DFT results

| Compound | Space group | System | Theory | Remark | Cell volume per atom [Å³ per atom] | measured |
|---|---|---|---|---|---|---|
| MgZnSSe | R3m | - | PET-OMAD-S (machine-learned potential) | - | 18.0 | - |
| cubic Cs₂TlInBr₆ | #225 | under 1.5 GPa pressure | PBE | - | 37.8 | - |
| RuCoSi4 | R-3m | at 5 GPa | PET-OMat-S (machine-learned potential) | - | 13.6 | - |
| Mo5B2Si | I4/mcm | at 5 GPa | PET-OMat-S (machine-learned potential) | - | 12.5 | Mo5B2Si (I4/mcm) at ambient pressure: volume = 12.46 Å³/atom (diffraction) |
| C36 TiCo2 | P63/mmc | +2% uniaxial strain along [0001] | SevenNet-l3i5 (machine-learned potential) | - | 12.4 | unstrained TiCo2 (Fd-3m): volume = 12.55 Å³/atom (diffraction) |
| monoclinic ZrSnSi₂O₈ | #6 | - | PBEsol | - | 10.1 | - |
| orthorhombic Cd₂ZnTe₃ | #44 | (010)-plane biaxial strain: -3% | PBEsol | - | 30.9 | - |
| tetragonal Ba₃Zr₂S₇ | #139 | (001)-plane biaxial strain: -1.6% | PBE | - | 26.4 | unstrained Ba3Zr2S7 (I4/mmm): volume = 26.55 Å³/atom (295 K, diffraction) |
| trigonal ordered W₀.₅Mo₀.₅Al₅ | #149 | under 8 GPa pressure | PET-OMat-S (machine-learned potential) | - | 14.7 | - |
| hexagonal MnNiP | #189 | (112̄0)-plane biaxial strain: +0.8% | PET-OMat-S (machine-learned potential) | - | 11.4 | - |
| orthorhombic ordered AlP₀.₇₅Sb₀.₂₅ | #38 | - | r2SCAN | - | 22.5 | - |
| NbHf2MoC4 | Cmm2 | - | LDA | - | 11.5 | - |
| fluorite HfO₂ | - | - | MS2 | - | 10.7 | volume = 11.15 Å³/atom (diffraction) |
| monoclinic SiO₂ | #15 | uniaxial strain ε = +1.6% along [001] | PBEsol | - | 15.4 | unstrained SiO2 (C2/c): volume = 17.22 Å³/atom (diffraction) |
| monoclinic ordered Zr₀.₅Ti₀.₅NiSi₂ | #6 | - | LDA | - | 13.2 | - |
| L12 NiPt₃ | #221 | - | PBE | not the ground state | 14.6 | - |
| orthorhombic Ti₃Cu₂Al | #59 | uniaxial strain ε = +0.8% along [010] | SevenNet-0 (machine-learned potential) | - | 15.1 | - |
| trigonal ordered BiTe₀.₅Se₀.₅ | #156 | (0001)-plane biaxial strain: +1.5% | PBE+D3(BJ) | - | 31.5 | - |
| trigonal WSSe | #164 | - | PBE+D3(BJ) | - | 18.6 | - |
| orthorhombic KBiHf₂O₆ | #25 | uniaxial strain ε = +3% along [010] | r2SCAN | - | 14.2 | - |
| monoclinic ordered Ga₀.₅Al₀.₅Sb | #8 | (001)-plane biaxial strain: -1% | PET-OMAD-S (machine-learned potential) | - | 22.6 | - |
| orthorhombic SiTeO₄ | #65 | - | MACE-MPA-0 (machine-learned potential) | - | 11.2 | - |
| trigonal LaScSe₃ | #156 | - | SevenNet-l3i5 (machine-learned potential) | doubtful: it relaxed to a cell whose proportions differ from the given one's by over 8% | 27.6 | - |
| TiN | P63/mmc | +2% uniaxial strain along [11-20] | MEAM (force field) | - | 9.8 | unstrained TiN (Fm-3m): volume = 9.49 Å³/atom (diffraction) |